Computed values

## ZrTaNbMoS8 (Pmm2)
r2SCAN+rVV10 results
V/N: 20.0 Å³ per atom

## MgCd4Se2Te3 (R3m, #160)
HSE06 results
computed E_g: 1.19 eV

## Fe3Co2Ni3B4 (Cm, #8)
r²SCAN results
electronic density of states near the Fermi level (within about 0.4 eV): 0.557 states/eV per atom
spin polarisation of the electronic states near the Fermi level: -47.10 %
max. atomic spin moment m_s: 2.509 μB

## Pb2O3 (Pnma, #62)
r2SCAN+rVV10 results
V/N: 14.8 Å³ per atom
lab value: Pb2O3 (P21/c): volume 15.28 Å³/atom (diffraction)

## Li4Si2SeS5 (Cm, #8)
r²SCAN results
incompressibility: 38 GPa

## B4PAs2Sb (Pmm2), neutral P vacancy, 32-atom cell, from the pure elements
PBEsol results
ΔE_f: 5.73 eV

## Nb2SSe3 (P-6m2), neutral S-on-Se antisite (site 3 of 3), 36-atom cell, from the pure elements
PET-OMat-S (machine-learned potential) results
remark: doubtful: it includes the strain energy of another functional's geometry
ΔE_f: -0.34 eV

## WNi4 (C2/m, #12), Au dopant on a Ni site, substituted fraction x = 1/24
MACE-MPA-0 (machine-learned potential) results
energy of substitution: 0.94 eV

## V5Ni (Cmmm, #65), (010) face, 12.0 Å thick layer
r²SCAN results
surface energy: 3.14 J m⁻²

## Ru (R-3m, #166), neutral single vacancy (site 2 of 2), vs. pure elements, 36 atoms/cell
r2SCAN+D3(BJ)-ATM+SOC results
remark: doubtful: it includes the strain energy of another functional's geometry
ΔE_f: 2.80 eV

## TaMoS3Te (Pm, #6), As dopant on a S site (site 1 of 6), substituted fraction x = 1/12
rVV10 results
electronic density of states near the Fermi level (within about 0.4 eV): 0.538 states/eV per atom

## Hf3ZrPd4Ge4 (Cm, #8)
PET-OMAD-S (machine-learned potential) results
Voigt–Reuss–Hill shear modulus: 58.20 GPa
isotropic Young's modulus in the Voigt–Reuss–Hill (VRH) scheme: 153.7 GPa
highest Gamma-point phonon wavenumber of the calculated cell: 243.3 1/cm
ΔE_mix vs. P63mc ZrPdGe and P63mc HfPdGe: -1.341 meV/atom
ν_H: 0.320
longitudinal acoustic velocity (polycrystalline average): 4.501 km s⁻¹